With DFT-PBEsol, we obtain for LaCuOSe [P4/nmm] (-0.5% equibiaxial strain in (110)) a unit-cell edge length a of 4.015 Å, a unit-cell parameter c of 8.600 Å, a calculated density of 7.126 g/cm³, an average nearest-neighbor distance ⟨d_NN⟩ of 2.417 Å, a minimum distance from Se to its nearest neighbors of 2.480 Å and a longest Se–neighbour distance in the first coordination sphere of 2.480 Å. As measured, unstrained LaCuOSe (P4/nmm) has a = 4.066, c = 8.812 Å. With DFT-PBEsol, we obtain for WTiO4 [Cmmm] (+2% uniaxial strain along [001]) a unit-cell edge length a of 6.592 Å, a lattice parameter b of 6.811 Å, a unit-cell parameter c of 2.896 Å, a calculated density of 7.554 g/cm³, an average nearest-neighbor distance ⟨d_NN⟩ of 1.971 Å and a minimum distance from W to its nearest neighbors of 1.953 Å. With DFT-PBE, we obtain for SiWO5 [I4mm] a unit-cell edge length a of 4.952 Å, a unit-cell parameter c of 8.609 Å, a calculated density of 4.592 g/cm³, an average nearest-neighbor distance ⟨d_NN⟩ of 1.728 Å, a minimum distance from Si to its nearest neighbors of 1.699 Å and a longest Si–neighbour distance in the first coordination sphere of 1.721 Å. Calculations on Zr2TiVC4 [Pmmm] (uniaxial [100] strain of +3%) with DFT-PBE yield a unit-cell edge length a of 3.289 Å, a lattice parameter b of 4.458 Å, a unit-cell parameter c of 6.345 Å, a calculated density of 5.878 g/cm³, an average nearest-neighbor distance ⟨d_NN⟩ of 2.229 Å and a minimum distance from C to its nearest neighbors of 2.229 Å.